RbAlP in C2/m, +0.8% uniaxial strain along [010]
functional: r²SCAN
calculated band gap: 0.9 eV

dimanganese nitride in Pnnm, #58, biaxially strained by +2% in the (001) plane
functional: MS2
calculated band gap: 0.0 eV

In3Al2Sb2As3 in Imm2
functional: AM05
remark: doubtful: the gap is so narrow that the bands may be crossed or inverted
calculated band gap: 0.0 eV

MgCu2Zn6 in C2/m, #12
functional: HSE06
calculated band gap: 0.0 eV

In3NAs2 in P3m1, #156
functional: SCAN+rVV10
calculated band gap: 0.0 eV

Hf3N2 in R-3c, #167
functional: r²SCAN
calculated band gap: 0.0 eV

CdZnTe2 in Pna21, #33, uniaxial strain ∥ [001]: -2.4%
functional: mBJ
calculated band gap: 2.1 eV

Co2Ag2Cu3 in R3m, at 3 GPa
functional: GGA-PBEsol
calculated band gap: 0.0 eV

LiGaS2 in P-4m2
functional: AM05
calculated band gap: 2.2 eV
experiment: LiGaS2 (Pna21): band gap 4.15 eV

LaAgS in P4/nmm, #129
functional: GGA-PBEsol
calculated band gap: 0.0 eV

Sr5B3O9F in Cm, on the lattice of Ca5B3O9F
functional: mBJ
calculated band gap: 6.9 eV

Pt3Ni3Cd2 in Pmmm, #47, spin polarization neglected
functional: TASK
calculated band gap: 0.0 eV

MgBeSi2As4 in I-4, #82, ε_biax = -3% in the (001) plane, all other strains zero
functional: MN15
calculated band gap: 2.9 eV

Pd3Pt3Si8 in P2/m, #10, same cell size and shape as Pd3Pt3Ge8
functional: MS-PBEl
calculated band gap: 0.0 eV

vanadium(III) nitride in I41md, #109
functional: GAM
calculated band gap: 0.0 eV
experiment: VN (NaCl type, Fm-3m): band gap 0 eV (a metal, no gap)

cubic sodium tetraselenoantimonate in I-43m, #217, at 6 gigapascals
functional: HSE06@PBE
calculated band gap: 1.5 eV

Zn3CdHg2S6 in P1, #1
functional: PBEsol0
calculated band gap: 2.6 eV

Sr12Si3GeO4 in Pm, +3% uniaxial strain along [001]
functional: r²SCAN
calculated band gap: 0.7 eV

FePtCu2 in I-4m2
functional: HSEsol
calculated band gap: 0.0 eV

Mg3Be2Se4Te in Imm2, #44
functional: r²SCAN
calculated band gap: 2.1 eV

GeSe in Pm-3m
functional: r²SCAN
calculated band gap: 0.0 eV
experiment: GeSe (Pnma): band gap 1.0 eV (single crystal, optical absorption)

Cr5Se4 in I4/m, #87
functional: LAK
calculated band gap: 0.0 eV

Mg2MnSe3 in Imm2, #44, ↑↑↓ spin order
functional: MS-PBEl
calculated band gap: 2.5 eV

scheelite zirconium orthogermanate
functional: r2SCANh
calculated band gap: 5.6 eV

BaAu5Zn in I-4m2, #119
functional: HSE06
calculated band gap: 0.0 eV

Ag8Sn in I4/mmm
functional: HSE06
calculated band gap: 0.0 eV

Ta3Nb2CrC6 in P3m1, #156
functional: MS-PBEl
calculated band gap: 0.0 eV

Co4LiGaGe2 in P4/mmm, #123
functional: HSE06
calculated band gap: 0.0 eV

MgPd2Ag in P4/mmm, #123
functional: HSE06
calculated band gap: 0.0 eV

V5W2 in I4/mmm, #139
functional: r²SCAN
calculated band gap: 0.0 eV

RhGa2 in P4/mmm, #123
functional: HSE06
calculated band gap: 0.0 eV

C5FeSe5 in C2/c
functional: HSE06
calculated band gap: 2.2 eV